1. O1 Sn1 (Pmn2₁): rVV10 bulk modulus 20 GPa; vs experiment: O1 Sn1 (P4/nmm): bulk modulus = 35 GPa (powder, energy-dispersive X-ray diffraction under pressure)
2. Ge1 O4 Ti1 (F4̄3m), at 3 GPa: DFT (PBEsol) softest optical mode frequency at q = 0 (negative if unstable) -111.5 1/cm
3. Cu4 Ge2 Hf3 (P6̄2m), [112̄0] axis strained by +3.6%, remaining dimensions unchanged: DFT-LDA electronic DOS in a window of about ±0.2 eV centered on the Fermi energy 0.348 states/eV per atom, energy relative to the unstrained structure 14.49 meV per atom, σ (uniaxial, tension positive) 8.347 GPa
4. NaCl-type SnS: r2SCAN meta-GGA V/N 24 Å³ per atom; vs experiment: volume = 24.39 Å³/atom (diffraction)